Computed values

We ran HSE06 on orthorhombic thallium(I) fluoride (Pbcm) and found that its calculated energy gap is 3.88 eV.

When hexagonal Zr$_6$OsPb$_2$ (P$\bar{6}$2m) (element: Os) is calculated with a learned potential, harmonic, on a structure that the potential relaxed and DFT didn't, the lowest zone-center optical phonon frequency (MLIP, imaginary shown as negative) is 70 cm^-1, the ML-potential frequency of the top Gamma-point phonon excluding the LO shift is 209 cm^-1, the minimum phonon frequency over cell-doubling q-points with a machine-learned interatomic potential (negative values denote imaginary frequencies) is 28 cm^-1, the MLIP minimum phonon frequency ω$_{min}$ (negative if imaginary, otherwise 0) is 0 cm^-1, the MLIP maximum phonon frequency is 221 cm^-1 and the average vibrational frequency calculated with a machine-learned force field is 128 cm^-1.

We ran HSE06 on trigonal cesium tetrathiotungstate (P3m1) and found that its calculated energy gap is 2.76 eV.

We ran Boltzmann equation in PET-MAD, on a structure that the potential relaxed and DFT didn't on orthorhombic Cs$_2$Cd$_3$Te$_4$ (Ibam) (temperature: 300) and found that its relative coherence contribution to the lattice thermal conductivity at 300 K (BTE, machine-learned potential) is 23 %, its 4ph share of the total scattering rate of heat-carrying phonons at 300 K (phonon BTE with an ML potential) is 19 % and its MLIP-BTE mean free path Λ$_{50}$ at 50% thermal conductivity accumulation at 300 K is 9.9 nm.

We ran r2SCAN on tetragonal Li$_4$ZrPt$_3$Au$_2$ (P4/mmm) and found that its hyperbolic bandwidth is 0.00 eV, its chroma C* is 5, its perceptual lightness L* is 81, its a* value is 0.00, its CIE b* is 5 and its lowest of the three principal plasma energies is 5.04 eV.

We ran HSE06+D3 on Bi2S2IBr (P2/c) and found that its calculated energy gap is 1.76 eV.

We ran HSE06, on the structure from r²SCAN, of the electrons alone, at long wavelengths on CsBiPtO3 (C2/m) and found that its refractive index from the HSE06 hybrid functional is 1.918 and its birefringence Δn calculated with HSE06 is 0.291.

We ran r²SCAN+rVV10 on tetragonal BaMgSn (P4/nmm) and found that its hyperbolic bandwidth is 0.00 eV, its chroma C* is 5, its perceptual lightness L* is 76, its a* value is 0.00, its CIE b* is 5 and its flat-surface solar absorptance is 55 %.

When cubic ordered Rb$_{0.5}$K$_{0.5}$Sn$_2$ (F$\bar{4}$3m) is calculated with r2SCAN, the net magnetization is 0.00 μB per atom.

We ran r2SCAN on L12 hafnium trialuminide (Pm$\bar{3}$m) and found that its minimum over directions of the r2SCAN phonon-limited resistivity ρ at 300 K is 8.19 μΩ-cm, its ratio of the largest to the smallest principal resistivity calculated with r2SCAN is 1, its phonon-limited resistivity at 77 K from the Ziman formula (r2SCAN) is 0.99 μΩ-cm, its temperature coefficient of the phonon-limited resistivity at 300 K in r2SCAN is 0.385 % per K, its Drude relaxation time at 300 K (r2SCAN) is 11.2 fs and its intraband plasma energy at the r2SCAN level is 7.31 eV.

When CaNiF6 (Fm-3m) (temperature: 300) is calculated with PET-OMat, anharmonic (SCPH), at 300 K (on a structure that the potential relaxed and DFT didn't), the equilibrium volume at 300 K (SCPH, MLIP) is 16.53 A^3/atom.

We ran HSE06 on orthorhombic Li$_3$Zn$_3$PTe$_3$ (Cmc2$_1$) and found that its net magnetization is 0.00 μB per atom.

When orthorhombic silicon diphosphide (Pnnm) is calculated with time-dependent LDA, the main peak position of the TDDFT energy-loss function is 19.8 eV.

When Cs8Hf4AsF21 (Pm) is calculated with r2SCAN, the E$_{form}$ is -3.47 eV atom⁻¹.

Experimentally, LiSiBO4 (I-4) has a volume of 9.29 Å³/atom (diffraction). We ran self-consistent phonons (a learned potential corrected by r²SCAN, on DFT's structure as the potential relaxed it when warm) on tetragonal LiSiBO$_4$ (I$\bar{4}$) (temperature: 300) and found that its static frequency of the softest supercell mode at 300 K from SCPH with an r2SCAN-corrected MLIP is 104 cm^-1, its lowest cell-doubling ω$_{static}$ (SCPH, 300 K, r2SCAN-corrected MLP) is 104 cm^-1, its static frequency of the lowest Γ-point optical phonon at 300 K from SCPH with an r2SCAN-corrected potential is 259 cm^-1, its static frequency of the lowest zone-center optical phonon, if polar, at 300 K (SCPH, r2SCAN-corrected potential) is 259 cm^-1, its anharmonicity measure σ at 300 K from SCPH with an r2SCAN-corrected potential is 0.20 and its SCPH volume V at T = 300 K with an interatomic potential corrected to the r2SCAN level is 9.56 A^3/atom.

When orthorhombic PrPd2Hg4Tl3 (Amm2) is calculated with r²SCAN+rVV10, the atomic volume is 22.8 A^3/atom.

We ran r²SCAN, from the optical spectrum on orthorhombic BaIrIn$_2$Pb$_2$ (Pmma) and found that its intraband plasma frequency is 3.02 eV.

We ran r2SCAN on monoclinic lithium tetrahydroberyllate (Pc) and found that its optical permittivity ε$_{opt}$ is 2.91, its lowest zone-center optical phonon frequency is 135 cm^-1, its wavenumber of the highest vibrational mode at the Brillouin zone center with TO–LO splitting is 1806 cm^-1 and its average polar-mode frequency ⟨ω⟩ is 372 cm^-1.

We ran r2SCAN on antifluorite rubidium telluride and found that its E$_{form}$ is -1.21 eV atom⁻¹.

We ran r2SCAN on Cr2AlB2 (Cmmm) and found that its flat-surface solar absorptance is 48 %, its plasmonic quality factor −ε$_1$/ε$_2$ at 633 nm is 0.00, its reflectance R at λ = 633 nm is 55 %, its ΔR between polarizations at 633 nm is 14 points and its second-largest principal plasma energy ħω_p as a fraction of the largest is 0.53.

We ran r2SCAN on orthorhombic Mg$_2$PdPt$_4$Zn$_3$ (Pmm2) and found that its E$_{form}$ is -0.74 eV atom⁻¹.

When monoclinic NaHg$_2$TaF$_8$ (P2/m) is calculated with HSE06, the ε$_s$ is 5.0.

When TiAl4 (I4/m) is calculated with r2SCAN, the net magnetization is 0.00 μB per atom.

When trigonal lithium hexafluorotitanate (P$\bar{3}$1m) is calculated with r2SCAN, the ρ is 3.23 g/cm^3 and the atomisation energy per atom is 4.96 eV atom⁻¹.

We ran HSE06 on tetragonal lithium hydroxide (P4/nmm) and found that its calculated direct band gap is 6.13 eV.

When hexagonal ZrHSe (P$\bar{6}$m2) is calculated with r²SCAN+rVV10, the ρ is 6.69 g/cm^3, the energy relative to competing phases is 137 meV atom⁻¹, the atomisation energy per atom is 4.71 eV atom⁻¹ and the DOS at the Fermi level is 0.56 per eV per atom.

When monoclinic MgTi$_5$N$_6$ (C2/m) is calculated with r²SCAN, from the optical spectrum, the intraband plasma frequency is 5.18 eV.

When tetragonal zirconium silicon telluride (P4/nmm) is calculated with r2SCAN, the intrinsic resistivity at 300 K is 19.0 μΩ-cm.

In experiments on NaI (Fm-3m), the shear modulus is 8.4 GPa and the Young's modulus is 22 GPa. We ran r2SCAN on hexagonal sodium iodide (P6$_3$/mmc) and found that its rigidity modulus is 2.8 GPa and its E-modulus is 7.7 GPa.

We ran PBEsol with the coupling to phonons on tetragonal La$_5$AcIn$_2$ (I4/mmm) and found that its Sommerfeld constant γ is 76.04 mJ/(mol K²).

We ran r2SCAN on Li3Pd4Cu3 (P-6m2) and found that its E$_{form}$ is -0.24 eV atom⁻¹.

We ran time-dependent LDA on PaP2S6 (R-3) and found that its main peak position of the TDDFT energy-loss function is 19.4 eV.